Computed values

| Formula | Space group | System | Theory | Remark | Result | measured |
|---|---|---|---|---|---|---|
| LiAgF2 | C2/m, monoclinic | - | PBEsol | - | computed lowest direct band-gap energy E_dir 3.097 eV | - |
| WSeTe | - | 2D form, in-plane εxx = εyy = +1.2% | HSE06@PBE | - | ionization potential (IP) 5.00 eV | - |
| low cristobalite (SiO2) | - | P = 6 GPa | PBE+D3(BJ)-ATM | - | hole eff. mass (directional harmonic avg.) 1.825 m0 | - |
| WNiAl3 | I4mm | at 2.5 GPa | PBE | - | lattice constant a 3.117 Å; unit cell dimension c 14.39 Å; density 7.682 g/cm³; avg. NN distance rNN 2.587 Å; d_min(Ni–first shell) 2.515 Å; maximum first-shell bond length around nickel 3.117 Å | - |
| Na2MnZnSb2 | P-4m2 | - | PBE | - | hole eff. mass (directional harmonic avg.) 0.212 m0; largest atomic spin magnetic moment 3.802 μB | - |
| MgO | - | sheet | PBE | - | E_vac − E_CBM 1.53 eV | - |
| In3Ga3WO12 | R3, rhombohedral | - | HSE06 | - | computed lowest direct band-gap energy E_dir 3.688 eV | - |
| Hf2NbTiO8 | P-42m | - | LDA | - | largest atomic spin magnetic moment 0.000 μB | - |
| LaAsO4 | I41/amd, tetragonal | - | PET-OMat-S+D3(BJ) (machine-learned potential) | - | V/N 15.1 Å³/atom | - |
| Cr2AgTe4 | Fd-3m, cubic | (001)-plane biaxial strain: +1%, cell clamped out of plane | PBEsol | - | net magnetic moment μ 0.78 Bohr magnetons per atom | - |
| ScInO3 | Cm, monoclinic | - | MACE-MPA-0 (machine-learned potential) | - | compression modulus 139 GPa | - |
| zinc-blende AlP | F-43m | -4.5% uniaxial strain along [110] | LDA | without LO-TO splitting | maximum zone-center phonon frequency (no LO-TO splitting) 461 cm^-1 | unstrained AlP (F-43m): zone-centre TO phonon 13.2 THz |
| ScMn3ZnO8 | P63mc, hexagonal | - | PBE+U | - | net magnetic moment μ 0.77 Bohr magnetons per atom | - |
| MnSe | P63/mmc, hexagonal | +0.5% biaxial strain parallel to (10-10) | rSCAN | - | computed E_gap 0.48 eV | unstrained MnSe (NaCl type, Fm-3m): band gap 2.5 eV |
| B2 MgAg | - | - | BLYP | - | electronic DOS in a window of about ±0.2 eV centered on the Fermi energy 0.292 states/eV per atom; mean carrier speed at the Fermi energy 13.13 10⁵ m/s | - |
| PdBr2 | - | 2D form, lattice parameters set to NiBr2 values | HSE06 | doubtful: this k-mesh is coarse for a metal | work function 5.51 eV | - |
| ScNbO4 | P-4m2, tetragonal | - | GW (G0W0@PBE) | - | computed E_gap 3.01 eV | ScNbO4 (P2/c): optical gap 4.8 eV (from a fit with excitons, not a Tauc plot, at room temperature, by diffuse reflectance, on a powder) |
| Fe3Ni3O8 | Imm2, orthorhombic | +1.6% strain along [001], no Poisson relaxation | PBEsol | doubtful | electronic DOS in a window of about ±0.4 eV centered on the Fermi energy 0.588 states/eV per atom; spin polarisation near the Fermi level -86.17 %; largest atomic spin magnetic moment 3.159 μB; energy relative to the unstrained structure 1.842 meV atom⁻¹; uniaxial stress (tension positive) 4.282 GPa | - |
| GaSbI | P-3m1, trigonal | - | PBE+D3(BJ) | - | formation energy per atom -0.15 eV per atom | - |
| C15 CaAl2 | Fd-3m, cubic | P = 1.5 GPa | LDA | - | computed E_gap 0.00 eV | - |
| Ge2SSe | - | sheet, +1% biaxial strain in its plane | PBE | doubtful: it relaxed to a cell whose proportions differ from the given one's by over 8% | E_vac − E_CBM 3.24 eV | - |
| K2S3 | Cmc21 | -1.5% biaxial strain in the (001) plane | WC | - | V/N 25.8 Å³/atom | unstrained K2S3 (Cmc21): volume 27.08 Å³/atom (diffraction) |
| Eu2AgGa10Si2 | P4/nbm, tetragonal | - | PBE+U | - | V/N 20.5 Å³/atom | - |
| LaCuOS | P4/nmm, tetragonal | - | AM05 | - | electron effective mass 0.60 m0 | - |
| Mg3Ga2O5Cl2 | I4/mmm, tetragonal | - | LDA | - | hole eff. mass (directional harmonic avg.) 1.264 m0 | - |
| Sn3SeTe2 | P-3m1, trigonal | - | r2SCAN | - | density 6.258 g/cm³; avg. NN distance rNN 3.104 Å; lattice constant a 4.424 Å; unit cell dimension c 10.81 Å; ⟨dNN⟩ (Sn site, 6-fold coordination) 3.127 Å | - |
| Ag5AuSn2 | Pmm2 | on the lattice of Ag5CuSn2 | PBE | - | electronic DOS in a window of about ±0.2 eV centered on the Fermi energy 0.294 states/eV per atom | - |
| NaInS2 | R-3m, rhombohedral | +1.2% biaxial strain parallel to (0001) | PET-OMat-S+D3(BJ) (machine-learned potential) | - | V/N 20.9 Å³/atom | unstrained NaInS2 (R-3m): volume 20.76 Å³/atom (diffraction) |
| ordered NiHf0.5Ti0.5O3 | R3, rhombohedral | - | RPBE | - | largest atomic spin magnetic moment 1.576 μB | - |
| HfTaSe4 | - | sheet, -1% biaxial strain in its plane | PBE | - | electronic DOS in a window of about ±0.2 eV centered on the Fermi energy 0.347 states/eV per atom; energy relative to the unstrained structure 2.564 meV atom⁻¹; average in-plane stress (tensile positive) -0.955 N/m | - |
| ordered CdSe0.5Te0.5 | R3m, rhombohedral | - | PBE | - | minimum optical phonon frequency ω_min at the Γ point (imaginary modes negative) 31.37 cm^-1 | - |
| cubic GeTe | Fm-3m | +3% biaxial strain in the (001) plane | MACE-MPA-0 (machine-learned potential) | - | energy relative to the unstrained structure 20.04 meV atom⁻¹; average in-plane stress (σxx + σyy)/2 (tensile > 0) 3.661 GPa | - |